trigonal GaN2Y (P3m1) was studied in PET-OMat-S (machine-learned potential) (remark: without LO-TO splitting), where its highest-frequency Γ mode without LO–TO splitting equals 600 cm^-1. monoclinic InN6Sc2Y3 (C2/m) (+2.4% uniaxial strain along [010]) was studied in DFT-r2SCAN (remark: without LO-TO splitting), where its highest-frequency Γ mode without LO–TO splitting equals 610 cm^-1. Within PET-OMat-S (machine-learned potential), tetragonal Nb2NiOsSn2 (I-42d) (remark: without LO-TO splitting) is found to have a highest-frequency Γ mode without LO–TO splitting of 241 cm^-1. Within DFT-r2SCAN, rhombohedral Cl6CsNa2Rh (R-3) (on the lattice of CsAg2RhCl6) (remark: without LO-TO splitting) is found to have a highest-frequency Γ mode without LO–TO splitting of 311 cm^-1. Within HSEsol+SOC, LiAgO2 (C2/c) (remark: without LO-TO splitting) is found to have a highest-frequency Γ mode without LO–TO splitting of 620 cm^-1. Within DFT-r2SCAN, tetragonal Ca4IrLa4Ru (I4/mmm) (+1% biaxial strain in the (001) plane, other dimensions held) (remark: without LO-TO splitting) is found to have a highest-frequency Γ mode without LO–TO splitting of 206 cm^-1. cubic Kr (Pm-3n) was studied in r²SCAN+D3(BJ) (remark: without LO-TO splitting), where its highest-frequency Γ mode without LO–TO splitting equals 75 cm^-1. monoclinic Br4HgInSnTl (Cm) was studied in DFT-PBEsol (remark: without LO-TO splitting), where its highest-frequency Γ mode without LO–TO splitting equals 128 cm^-1. CsSnFBr2 (P21/m) was studied in MACE-MPA-0 (machine-learned potential) (remark: without LO-TO splitting), where its highest-frequency Γ mode without LO–TO splitting equals 412 cm^-1. In experiments on S2Si (bulk chain structure of edge-sharing tetrahedra, Ibam) at ambient pressure, the highest zone-centre phonon is 630 cm⁻¹ (Raman). HP1-S2Si (at 2 GPa) was studied in r²SCAN+D3(BJ) (remark: without LO-TO splitting), where its highest-frequency Γ mode without LO–TO splitting equals 611 cm^-1. Within DFT-HSE06, orthorhombic GeSc (Cmcm) (remark: without LO-TO splitting) is found to have a highest-frequency Γ mode without LO–TO splitting of 271 cm^-1. SrAgSCl (P4/nmm) (-2.4% uniaxial strain along [001]) was studied in r²SCAN+D3(BJ)-ATM (remark: without LO-TO splitting), where its highest-frequency Γ mode without LO–TO splitting equals 274 cm^-1. InGaPSb (R3m) (+2.4% uniaxial strain along [0001]) was studied in DFT-r2SCAN (remark: without LO-TO splitting), where its highest-frequency Γ mode without LO–TO splitting equals 308 cm^-1. Within MACE-MPA-0 (machine-learned potential), tetragonal AlNiRh2 (P4/mmm) (remark: without LO-TO splitting) is found to have a highest-frequency Γ mode without LO–TO splitting of 279 cm^-1. AgBSe2 (I-42d) was studied in PET-MAD-S 1.6 (machine-learned potential) (remark: without LO-TO splitting), where its highest-frequency Γ mode without LO–TO splitting equals 566 cm^-1. Within DFT-PBEsol, monoclinic HgSe4Sn2Zn (C2/m) (remark: without LO-TO splitting) is found to have a highest-frequency Γ mode without LO–TO splitting of 159 cm^-1.